DFT results

revPBE+D3(BJ) predicts that a slab model of the (001) surface of sodium thallide (t ≈ 8 Å, outermost Na atoms replaced with Rb) has an electronic DOS in a window of about ±0.2 eV centered on the Fermi energy of 0.695 states/eV per atom.
r2SCAN meta-GGA gives BaMn2P2 (space group I4/mmm) an electronic DOS in a window of about ±0.2 eV centered on the Fermi energy of 0.511 states/eV per atom, a spin polarization near E_F of -18.87 % and a largest single-site spin moment (m_max) of 1.757 Bohr magnetons. Experimentally, BaMn2P2 (ThCr2Si2-type tetragonal, I4/mmm) has an ordered moment of 4.2 μB (powder, for Mn, neutron diffraction).
DFT (PBE) predicts that NiPtGeSi(010) (space group #11) (7.0 Å slab) has an electronic DOS in a window of about ±0.2 eV centered on the Fermi energy of 0.443 states/eV per atom.
DFT-LDA predicts that titanium(II) sulfide(11-20) (space group #187) (9.6 Å slab) has an electronic DOS in a window of about ±0.2 eV centered on the Fermi energy of 0.953 states/eV per atom.
vdW-DF-C09 predicts that titanium oxybromide (space group #59) has an electronic DOS in a window of about ±0.2 eV centered on the Fermi energy of 0.520 states/eV per atom.
DFT-LDA gives AlB2-type zirconium diboride(11-20) (space group #191) (6.3 Å slab) an electronic DOS in a window of about ±0.2 eV centered on the Fermi energy of 0.407 states/eV per atom.
PBEsol+SOC predicts that 4H-gold (space group #194) has an electronic DOS in a window of about ±0.2 eV centered on the Fermi energy of 0.304 states/eV per atom and a ⟨v_F⟩ of 12.36 10⁵ m/s.
DFT (PBE) predicts that the (11-20) surface of PdNi2 (space group P-3m1) (6.6 Å film) has an electronic DOS in a window of about ±0.2 eV centered on the Fermi energy of 1.776 states/eV per atom, a spin polarization near E_F of -74.54 % and a largest single-site spin moment (m_max) of 0.850 Bohr magnetons.
r²SCAN+rVV10+SOC predicts that PtHfGe2 (space group #31) has an electronic DOS in a window of about ±0.2 eV centered on the Fermi energy of 0.333 states/eV per atom.
DFT (PBEsol) predicts that Heusler-type trimanganese silicide(110) (5.9 Å slab) (remark: doubtful) has an electronic DOS in a window of about ±0.2 eV centered on the Fermi energy of 0.904 states/eV per atom, a spin polarization near E_F of 8.47 % and a largest single-site spin moment (m_max) of 2.287 Bohr magnetons.
DFT (PBE) predicts that InTi(11-20) (space group #187) (4.6 Å slab) has an electronic DOS in a window of about ±0.2 eV centered on the Fermi energy of 0.848 states/eV per atom, a spin polarization near E_F of 19.55 % and a largest single-site spin moment (m_max) of 0.699 Bohr magnetons.
r2SCAN meta-GGA predicts that PtCo(11-20) (space group #166) (5.3 Å slab) has an electronic DOS in a window of about ±0.2 eV centered on the Fermi energy of 0.942 states/eV per atom, a spin polarization near E_F of -69.80 % and a largest single-site spin moment (m_max) of 2.173 Bohr magnetons.
DFT (PBE) gives FeLiP(100) (space group #129) (7.3 Å slab) (remark: doubtful) an electronic DOS in a window of about ±0.2 eV centered on the Fermi energy of 0.819 states/eV per atom.
r²SCAN+rVV10 gives ordered Sn0.5Ge0.5(100) (space group #12) (16.1 Å slab) an electronic DOS in a window of about ±0.2 eV centered on the Fermi energy of 0.406 states/eV per atom.
DFT (PBE) predicts that SnIn4(010) (space group #12) (3.6 Å slab) (remark: doubtful) has an electronic DOS in a window of about ±0.2 eV centered on the Fermi energy of 0.401 states/eV per atom.
rSCAN gives the (11-20) surface of Cu2SeBr (space group R3m) (7.7 Å film) an electronic DOS in a window of about ±0.2 eV centered on the Fermi energy of 0.498 states/eV per atom.
DFT (PBE) gives a slab model of the (110) surface of Al2CoIr (t ≈ 8 Å, outermost Al atoms replaced with Ti) an electronic DOS in a window of about ±0.2 eV centered on the Fermi energy of 0.786 states/eV per atom.
r2SCAN meta-GGA predicts that TiGeSi (space group #15) has an electronic DOS in a window of about ±0.2 eV centered on the Fermi energy of 0.344 states/eV per atom.
PW91 gives rock-salt titanium mononitride(001) (4.2 Å slab) an electronic DOS in a window of about ±0.2 eV centered on the Fermi energy of 0.533 states/eV per atom.
optB88-vdW gives dhcp palladium an electronic DOS in a window of about ±0.2 eV centered on the Fermi energy of 2.287 states/eV per atom and a ⟨v_F⟩ of 2.164 10⁵ m/s.
DFT (PBEsol) gives TaGeSi(0001) (space group #153) (8.9 Å slab) an electronic DOS in a window of about ±0.2 eV centered on the Fermi energy of 0.707 states/eV per atom.
DFT (PBE) predicts that orthorhombic nickel germanide(010) (space group #62) (5.1 Å slab) has an electronic DOS in a window of about ±0.2 eV centered on the Fermi energy of 0.469 states/eV per atom.
PBE+D3 predicts that SnInAg(010) (space group #38) (8.7 Å slab) (remark: doubtful) has an electronic DOS in a window of about ±0.2 eV centered on the Fermi energy of 0.338 states/eV per atom.
DFT (PBE) predicts that rutile vanadium dioxide(001) (5.7 Å slab) has an electronic DOS in a window of about ±0.2 eV centered on the Fermi energy of 0.499 states/eV per atom, a spin polarization near E_F of 99.60 % and a largest single-site spin moment (m_max) of 1.112 Bohr magnetons.
DFT-LDA gives a 2D sheet of WNbS3Se (space group #8) (2 ML) an electronic DOS in a window of about ±0.2 eV centered on the Fermi energy of 0.509 states/eV per atom.
DFT-LDA gives hafnium mononitride(10-10) (space group #194) (10.9 Å slab) an electronic DOS in a window of about ±0.2 eV centered on the Fermi energy of 0.386 states/eV per atom.
DFT-LDA predicts that Al2Ni (space group #12) has an electronic DOS in a window of about ±0.2 eV centered on the Fermi energy of 0.337 states/eV per atom.
DFT (PBE) predicts that TiZr2N3(10-10) (space group #164) (5.5 Å slab) has an electronic DOS in a window of about ±0.2 eV centered on the Fermi energy of 0.579 states/eV per atom.
DFT (PBE) predicts that In2GaAs2Sb (space group P3m1) has an electronic DOS in a window of about ±0.2 eV centered on the Fermi energy of 0.076 states/eV per atom.
DFT-LDA predicts that Ag3Hg (space group #221) has an electronic DOS in a window of about ±0.2 eV centered on the Fermi energy of 0.251 states/eV per atom and a ⟨v_F⟩ of 13.28 10⁵ m/s.
DFT-LDA predicts that a 2D sheet of copper monoselenide (space group #59) (2 ML) has an electronic DOS in a window of about ±0.2 eV centered on the Fermi energy of 0.411 states/eV per atom.
DFT (PBEsol) gives a slab model of the (100) surface of ZnPtZr4 (approximately 11 Å in thickness, {001}-oriented in the parent tetragonal frame, hafnium in place of the outermost zirconium) an electronic DOS in a window of about ±0.2 eV centered on the Fermi energy of 1.194 states/eV per atom.